DFT results

SiSn in P3m1
functional: DFT-PBEsol
Hill shear modulus: 38.13 GPa
Young's modulus E in the Hill approximation: 94.81 GPa
single-crystal elastic constant C11: 119.1 GPa
single-crystal elastic constant C12: 36.90 GPa
single-crystal elastic constant C13: 29.03 GPa

In3AlO6 in R3
functional: GW (G0W0 from PBE)
theoretical bandgap: 2.8 eV

orthorhombic Nb$_3$MoRu$_5$Co$_3$ in Pmm2, uniaxial strain ε = +2% along [001]
functional: DFT-PBE
lattice parameter a: 3.736 Å
cell parameter along the b axis: 3.803 Å
c-axis lattice parameter: 11.97 Å
density: 10.32 g/cm³
mean nearest-neighbour (NN) spacing: 2.643 Å
shortest bond length from Nb to its first coordination sphere: 2.588 Å

trigonal EuSnN$_2$ in P3m1, -3% (10-10) biaxial strain, out-of-plane dimension fixed
functional: DFT-PBE
average DOS within approximately ±0.2 eV of the Fermi level: 1.022 states/eV per atom
mean carrier speed at the Fermi energy: 0.924 10⁵ m/s
electron spin polarization in an energy window around E$_F$: 87.25 %
largest local magnetic moment (spin contribution): 6.319 Bohr magnetons
strain energy E$_s$: 21.09 meV/atom
average in-plane normal stress (+ tensile, − compressive): -6.354 GPa

cubic PbSrHfZrO$_6$ in F-43m
functional: DFT (LDA)
effective mass of electrons: 0.36 mₑ

Al2NP in P-6m2
functional: DFT (LDA)
effective mass of electrons: 0.13 mₑ

GeSi5 in I-4m2
functional: AM05
V/N: 21 Å^3/atom

monoclinic TaNbMo$_3$ in Cm, uniaxial strain ε = -2% along [010]
functional: DFT-PBEsol
average DOS within approximately ±0.2 eV of the Fermi level: 0.516 states/eV per atom
strain energy E$_s$: 7.333 meV/atom
stress along the uniaxial loading direction (positive for tension): -7.183 GPa

K2AgInF6 in Fm-3m
functional: DFT-PBEsol
V/N: 17 Å^3/atom

tetragonal cupric chloride in P4/mmm
functional: DFT (LDA)
remark: doubtful: the reference from which the result counts may be unsound
structural energy difference relative to the P21/c form: 306.7 meV/atom

cubic aluminum nitride in F-43m, (001) biaxial strain, ε = +0.8%
functional: DFT-r2SCAN
remark: without LO-TO splitting
highest-frequency Γ mode without LO–TO splitting: 659 cm^-1
experimental value: AlN (F-43m): highest zone-centre phonon = 646 cm⁻¹ (film, infrared spectroscopic ellipsometry)

Au2GePSb in Amm2
functional: DFT-r2SCAN
average DOS within approximately ±0.2 eV of the Fermi level: 0.357 states/eV per atom

trigonal YInAlN$_3$ in P3m1, (0001) biaxial strain, ε = -3%
functional: DFT-PBEsol
lattice parameter a: 3.134 Å
c-axis lattice parameter: 7.900 Å
density: 6.738 g/cm³
mean nearest-neighbour (NN) spacing: 2.199 Å
shortest bond length from Al to its first coordination sphere: 2.111 Å
d$_{max}$ from Al to its first coordination shell: 2.132 Å

fluorite-type Al$_2$Cu in Fm-3m
functional: DFT-PBEsol
lattice parameter a: 5.729 Å
density: 4.150 g/cm³
mean nearest-neighbour (NN) spacing: 2.481 Å
experimental value: Al2Cu (θ, tetragonal, I4/mcm): density = 4.34 g/cm³

trigonal LaGdO$_2$S in P3m1
functional: MACE-MPA-0 (machine-learned potential)
V/N: 19 Å^3/atom

rhombohedral Sc$_4$InN$_5$ in R-3m, (0001) biaxial strain, ε = +3%
functional: DFT (LDA)
directionally averaged hole effective mass (harmonic mean): 0.606 mₑ